First-principles data

Experiment gives bulk LiNbO3 (R3c) a smallest direct gap of 4.0 eV (single crystal, 298 K, direct transition). Within DFT (r2SCAN), the (112̄0) surface of ferroelectric lithium niobate (film thickness 7.7 Å) is found to have a calculated smallest direct gap of 3.302 eV.
The (112̄0) surface of CuLuS₂ in P3m1 (film thickness 7.6 Å) was studied in HSEsol, where its calculated smallest direct gap equals 2.856 eV.
In the lab, WSSe (alloy, P63/mmc) shows an optical gap of 1.77 eV (1 layer, micro-photoluminescence peak). Within LDA (VWN), a sheet of 2H-WSSe (3L) is found to have a calculated smallest direct gap of 0.623 eV.
Within DFT-PBE, the (101̄0) surface of Zn₃SnMg₂S₃Se₃ in P31m (film thickness 12.1 Å) is found to have a calculated smallest direct gap of 1.538 eV.
The (112̄0) surface of Al₂NP in R3m (film thickness 6.9 Å) was studied in hybrid DFT (HSE06), where its calculated smallest direct gap equals 2.221 eV.
As measured, bulk InS (β, orthorhombic) has a smallest direct gap of 2.58 eV. Within HSEsol, a sheet of indium monosulfide in P6̄m2 (2L) is found to have a calculated smallest direct gap of 2.211 eV.
The (100) surface of AlGa₂P₂As in I4̄m2 (film thickness 5.9 Å) was studied in DFT (r2SCAN), where its calculated smallest direct gap equals 0.931 eV.
Within r2SCAN+D3(BJ), Sn3GeS8 in P2/m is found to have a calculated smallest direct gap of 1.402 eV.
In the lab, Zr0.5Ti0.5O2 (alloy, Pbcn) shows a band gap of 3.65 eV (diffuse reflectance at room temperature). Within DFT (LDA), ordered Zr₀.₅Ti₀.₅O₂ in P2/c is found to have a calculated smallest direct gap of 2.741 eV.
The (100) surface of Ag₂NaSbS₄ in I4̄2m (film thickness 12.1 Å) was studied in DFT (LDA), where its calculated smallest direct gap equals 1.070 eV.
When PbTe (Fm-3m) is measured, the smallest direct gap is 0.32 eV (rocksalt, 300 K). Within DFT (r2SCAN), rock-salt PbTe in Fm-3m is found to have a calculated smallest direct gap of 1.008 eV.
The (100) surface of strontium hydride bromide in P4/nmm (film thickness 8.4 Å) was studied in HSE06@PBE, where its calculated smallest direct gap equals 4.840 eV.
Experiment gives Mg0.5Zn0.5O (alloy, P63mc) a band gap of 4.5 eV (film). Within HSE06+D3(BJ), ordered Mg₀.₅Zn₀.₅O in R3̄m is found to have a calculated smallest direct gap of 4.818 eV.
Within HSE06+D3(BJ), the (100) surface of ordered Ga₀.₄Al₀.₆P₀.₄As₀.₆ in Imm2 (film thickness 8.0 Å) is found to have a calculated smallest direct gap of 1.905 eV.
The (010) surface of AlGaIn₄N₆ in Cm (film thickness 10.2 Å) was studied in PBE0@PBE, where its calculated smallest direct gap equals 2.342 eV.
In experiments on bulk InF3 (R-3c), the band gap is 8.2 eV. The (112̄0) surface of indium fluoride in R3̄c (film thickness 5.4 Å) was studied in r2SCAN+D4, where its calculated smallest direct gap equals 4.265 eV.
Measurements on bulk SiP (Cmc21) find a band gap of 1.71 eV. A sheet of silicon phosphide in C2/m (3L) was studied in rev-vdW-DF2, where its calculated smallest direct gap equals 1.341 eV.
The (001) surface of ordered Na₂Zn₀.₅Cd₀.₅S₂ in I222 (film thickness 21.8 Å) was studied in HSE06@PBE, where its calculated smallest direct gap equals 3.096 eV.
A sheet of ordered TlCl₀.₅I₀.₅ in Amm2 (3L) was studied in rev-vdW-DF2, where its calculated smallest direct gap equals 1.410 eV.
A sheet of SnSSe in C2/m (1L) was studied in hybrid DFT (HSE06), where its calculated smallest direct gap equals 1.823 eV.
Within PBE+rVV10L, the (110) surface of sodium lanthanum oxide in I4₁/amd (film thickness 5.1 Å) is found to have a calculated smallest direct gap of 1.072 eV.
The (110) surface of zinc-blende Si₀.₅Ge₀.₅ (H-terminated 9.8 Å slab) was studied in DFT (r2SCAN), where its calculated smallest direct gap equals 1.319 eV.
MgZnSSe in P3m1 was studied in HSE06@PBE, where its calculated smallest direct gap equals 2.932 eV.
Within DFT-PBE, the (100) surface of α-rubidium tetrafluoroaluminate in P4/mbm (film thickness 10.4 Å) is found to have a calculated smallest direct gap of 5.965 eV.